First-principles data

MACE-MPA-0 (machine-learned potential) run on tetragonal strontium ferromolybdate (space group I4/m) finished: volume = 12.9 Å³/atom; vs lab value: Sr2FeMoO6 (I4/mmm): volume 12.28 Å³/atom (diffraction)
r2SCAN+SOC run on SrAgAl₂Si (space group Imm2) finished: volume = 20.8 Å³/atom
vdW-DF-cx run on Hg₂Zn₂S₃Se (space group Cm) finished: volume = 23.6 Å³/atom
PBEsol run on Zr8N8TeSe3 (space group Imm2) finished: volume = 15.3 Å³/atom
r2SCAN+D3(BJ)-ATM run on Rb₂OsF₆ (space group Fm3̄m) finished: volume = 17.3 Å³/atom
PET-OMAD-S (machine-learned potential) run on Sr4Mg3Ag (space group P4/mmm) finished: volume = 33.2 Å³/atom
r2SCAN+rVV10 run on ZnTe (space group F-43m) finished: volume = 28.2 Å³/atom; vs lab value: volume 28.22 Å³/atom (diffraction)
r2SCAN+rVV10 run on Ru4Ni (space group Immm) finished: volume = 12.9 Å³/atom